Calculations on Ba2CPNI2 (No. 8) with DFT (PBEsol) yield a volume of 32.9 Å³/atom. With MACE-MPA-0 (machine-learned potential), we obtain for Hf4ZnSn (No. 123) (m/n superlattice, m = 1, n = 1) a volume of 20.9 Å³/atom. With r2SCAN+rVV10, we obtain for Sn2Ge2SSe3 (Pm) (4 + 4 superlattice) a volume of 24.9 Å³/atom. Calculations on MoWPt4Pd4 (P2/m) (1 + 1 superlattice) with MACE-MPA-0 (machine-learned potential) yield a volume of 15.3 Å³/atom. Calculations on Mn2Fe4SiGe (No. 123) (m/n superlattice, m = 1, n = 1) with PET-OMat-S (machine-learned potential) yield a volume of 11.9 Å³/atom. Calculations on Nb6CoRh (No. 115) (m/n superlattice, m = 2, n = 2) with DFT (PBEsol) yield a volume of 16.3 Å³/atom. Calculations on Ba2CaMgCd2Sb2As2 (Cm) with HSE06 hybrid DFT yield a volume of 29.8 Å³/atom. Calculations on K2InCuCl6 (No. 225) with DFT (PBEsol) yield a volume of 24.6 Å³/atom. With HSE06+D3(BJ), we obtain for TaWS4 (R3m) (1 + 1 superlattice) a volume of 17.3 Å³/atom. With r2SCAN meta-GGA, we obtain for Sc3InSe3S3 (No. 146) (m/n superlattice, m = 2, n = 2) a volume of 23.1 Å³/atom. Measurements on MnWO4 (P2/c) find a volume of 11.53 Å³/atom (diffraction). Calculations on hübnerite (MnWO4) with r2SCAN meta-GGA (remark: not the ground state) yield a volume of 11.4 Å³/atom. With DFT (PBEsol), we obtain for La2SeSF2 (No. 99) (m/n superlattice, m = 1, n = 1) a volume of 19.2 Å³/atom. With DFT (PBEsol), we obtain for MnNiN (No. 10) (m/n superlattice, m = 1, n = 1) a volume of 9.2 Å³/atom. Calculations on Sc2Ni8ZnAu (No. 115) (m/n superlattice, m = 2, n = 2) with r2SCAN meta-GGA yield a volume of 12.7 Å³/atom. With DFT (PBEsol), we obtain for MnCdSe2 (P-3m1) (1 + 1 superlattice) a volume of 20.9 Å³/atom. With MACE-MPA-0 (machine-learned potential), we obtain for ZrNb2Mn (P4/mmm) a volume of 17.6 Å³/atom.